DFT results

NaSrRhF6 (No. 149), La-on-Sr substitution, x_La = 25% by ωB97X -> calculated widest gap in the density of states around E_F 3.539 eV, calculated energy gap between occupied and unoccupied states 0.000 eV, total magnetic moment per cell 1 μB, largest on-site spin moment 0.448 μB
Zn3AsBr2I (Pm), Te substituting for I, 1 in 4 by HSE -> calculated widest gap in the density of states around E_F 1.867 eV, calculated energy gap between occupied and unoccupied states 0.000 eV
RbSr2BiO5 (Immm), N substituting for O (6-fold site), 1 in 20 by HISS -> calculated widest gap in the density of states around E_F 3.341 eV, calculated energy gap between occupied and unoccupied states 3.341 eV, total magnetic moment per cell 1 μB, largest on-site spin moment 0.781 μB
Ga4Al2P3As3 (No. 115) by PBEsol0+SOC -> calculated widest gap in the density of states around E_F 2.337 eV, calculated energy gap between occupied and unoccupied states 2.337 eV
Hf3ZrS7Se (Pm) by LDA -> calculated widest gap in the density of states around E_F 0.674 eV, calculated energy gap between occupied and unoccupied states 0.674 eV
SnTi3O7 (No. 11) by HSE -> calculated widest gap in the density of states around E_F 2.634 eV, calculated energy gap between occupied and unoccupied states 2.634 eV
SnPt2O6, sheet by HSE -> calculated widest gap in the density of states around E_F 3.519 eV, calculated energy gap between occupied and unoccupied states 3.519 eV
Ti2Ni2AlBi (No. 122), Nb-on-Ti substitution, 1 of 8 replaced by HSE -> calculated widest gap in the density of states around E_F 0.651 eV, calculated energy gap between occupied and unoccupied states 0.000 eV
RbBr2Cl (No. 2) by HSE -> calculated widest gap in the density of states around E_F 3.499 eV, calculated energy gap between occupied and unoccupied states 3.499 eV
3R delafossite YCuO2 by DD-RSH-CAM -> calculated widest gap in the density of states around E_F 5.096 eV, calculated energy gap between occupied and unoccupied states 5.096 eV; vs experiment: YCuO2 (phase not stated): optical gap 3.5 eV
Mg2Zn2S3Se (Pm), neutral S vacancy (site 3 of 3), 32-atom cell by GGA-PBEsol -> calculated widest gap in the density of states around E_F 2.246 eV, calculated energy gap between occupied and unoccupied states 2.246 eV
kyanite (Al2SiO5), Mo-on-Si substitution (site 2 of 2), 1 of 4 replaced by HSE -> calculated widest gap in the density of states around E_F 3.229 eV, calculated energy gap between occupied and unoccupied states 3.229 eV, total magnetic moment per cell 2 μB, largest on-site spin moment 1.112 μB; vs experiment: undoped Al2SiO5 (kyanite, P-1): band gap 9.4 eV (300 K, normal-incidence specular reflectance)
Cs5H4Br (No. 12) by GGA-PBEsol -> calculated widest gap in the density of states around E_F 2.738 eV, calculated energy gap between occupied and unoccupied states 2.738 eV
monoclinic Cu2SiS3 (Cc), Bi substituting for Si, 1 in 6 by TASK -> calculated widest gap in the density of states around E_F 2.010 eV, calculated energy gap between occupied and unoccupied states 0.000 eV; vs experiment: undoped Cu2SiS3 (Cc): band gap 2.56 eV (powder)
SnGeSe2 (No. 14) by r²SCAN -> calculated widest gap in the density of states around E_F 1.062 eV, calculated energy gap between occupied and unoccupied states 1.062 eV
orthorhombic-II hafnia by HSE -> calculated widest gap in the density of states around E_F 4.978 eV, calculated energy gap between occupied and unoccupied states 4.978 eV; vs experiment: HfO2 (monoclinic, P21/c): band gap 5.8 eV